Simulation summary

Sn2ZnFeO6 (space group R3) / PBEsol / D(E) averaged from about 0.2 eV below to about 0.2 eV above EF: 0.508 states/eV per atom / spin polarization near EF: -95.58 % / maximum local spin moment: 3.562 μB
MnLiKCl6 (space group P312) / HSE06 / ΔHf: -1.41 eV per atom
TiAu6Zn (space group P4/mmm) / LDA / magnetization M: 0.00 Bohr magnetons per atom
Cu5TaTi4 (space group P4/mmm) / PBEsol / ΔHf: -0.02 eV per atom
NiPd2Ta (space group I4/mmm) / r2SCAN / lowest ω_opt(Γ) (< 0 if imaginary): 131.2 cm⁻¹
Sr3GeO5 (space group P-43m) / PBEsol / ν_VRH: 0.333 / aggregate compressional wave velocity VP: 5.358 km/s / transverse elastic wave velocity in the polycrystal: 2.679 km/s / Debye temperature (elastic): 352.2 K
GaB4As3PSb (space group P1), +2% biaxial strain in the (100) plane, other dimensions held / PBEsol / hole conductivity effective mass (directional harmonic mean): 0.226 m_e / energy relative to the unstrained structure: 11.14 meV per atom / ⟨σ∥⟩ (tension positive): 5.567 GPa
Cd3MgSeTe3 (space group R3m) / r2SCAN / B0: 42 GPa
C12H9NOS2 (space group P2_1/c), at 1 GPa / HSE06+D3(BJ) / average volume per atom: 10.0 Å³ per atom; vs measured: C12H9NOS2 (P21/c) at ambient pressure: volume 11.04 Å³/atom (100 K, diffraction)
ZnO2 (zinc dioxide) (space group I4_1/amd) / TASK / D(E) averaged from about 0.2 eV below to about 0.2 eV above EF: 0.756 states/eV per atom
Ru3Mo2 (space group I4/mmm) / LDA / calculated electronic band gap: 0.00 eV
Co2ReGe (space group Fm-3m) / SevenNet-l3i5 (machine-learned potential) / lowest ω_opt(Γ) (< 0 if imaginary): 90.92 cm⁻¹
Co2Pd6Ni (space group Fmmm), +0.75% biaxial strain in the (001) plane / MACE-MPA-0 (machine-learned potential) / average volume per atom: 14.1 Å³ per atom
Pb2NiCoZr2 (space group P-4m2) / HSE06 / D(E) averaged from about 0.2 eV below to about 0.2 eV above EF: 0.152 states/eV per atom / spin polarization near EF: -33.77 % / maximum local spin moment: 1.328 μB
AlIn3NAs3 (space group P3m1) / MS-B86bl / average volume per atom: 24.1 Å³ per atom
SnY3C (space group Pm-3m) / PBEsol / D(E) averaged from about 0.2 eV below to about 0.2 eV above EF: 0.426 states/eV per atom